Compound & Symmetry & System & Theory & Remark & Result & experiment \\
\hline
Pb2SeTe & P4mm & +1% uniaxial strain along [001], other dimensions held & LDA & - & lowest Γ-point phonon frequency excluding acoustic modes (imaginary reported as negative) -26.96 cm⁻¹ & - \\
Fe$_{3}$Mn & P4/mmm, tetragonal & +3% (100) biaxial strain & r²SCAN & - & density of states within about 0.2 eV of the Fermi energy 0.622 states/eV per atom; mean Fermi speed 3.193 10⁵ m/s; spin polarization around the Fermi energy 21.24 %; largest local spin magnetic moment μ$_{spin}$ 2.617 Bohr magnetons & - \\
A15 Ti3Ir & Pm-3n & - & GGA-PBE & - & density of states within about 0.2 eV of the Fermi energy 1.393 states/eV per atom & - \\
ZnCdS$_{2}$ & P$\bar{3}$m1, trigonal & - & r²SCAN+rVV10 & - & atomic volume 21.8 A^3/atom & - \\
ZnCdSSe & Pmm2, orthorhombic & - & GGA-PBE & - & Hill shear modulus 21.72 GPa; Hill Young's modulus E$_{H}$ 57.63 GPa; polycrystalline Poisson's ratio ν (Hill average) 0.327; polycrystalline longitudinal sound velocity 4.169 km s⁻¹; S-wave velocity of the polycrystalline material 2.115 km s⁻¹ & - \\
MgRuP2 & R3m & - & PET-OMat-S (machine-learned potential) & - & single-crystal elastic constant C11 89.19 GPa; single-crystal elastic constant C12 97.69 GPa; single-crystal elastic constant C13 61.12 GPa; single-crystal elastic constant C33 94.72 GPa; single-crystal elastic constant C44 -16.60 GPa & - \\
CrSbI & P$\bar{6}$m2, hexagonal & - & rev-vdW-DF2 & - & formation energy per atom 0.05 eV atom⁻¹ & - \\
Au$_{2}$LaSi$_{2}$ & I4/mmm, tetragonal & in the LaCu$_{2}$Si$_{2}$ lattice & PET-MAD-S 1.6 (machine-learned potential) & - & lowest Γ-point phonon frequency excluding acoustic modes (imaginary reported as negative) 88.22 cm⁻¹ & - \\
Nb2WVO8 & Pmmm & - & PET-OMat-S (machine-learned potential) & doubtful: it relaxed to a cell whose proportions differ from the given one's by over 8% & lowest Γ-point phonon frequency excluding acoustic modes (imaginary reported as negative) -157.7 cm⁻¹ & - \\
ZnSnSSe & - & atomically thin sheet, ε$_{yy}$ = +2%, other strain components zero, y in-plane and ⊥ shortest lattice vector & GGA-PBEsol & doubtful & ionization potential (IP) 5.02 eV & - \\
GeSc$_{3}$SbS$_{7}$ & P3m1, trigonal & - & HSE & - & calculated E$_{g}$ 1.75 eV & - \\
NaPb3 & P4/mmm & -1.5% biaxial strain in the (110) plane & r²SCAN & - & atomic volume 29.0 A^3/atom & unstrained NaPb3 (Pm-3m): volume 29.13 Å³/atom (diffraction) \\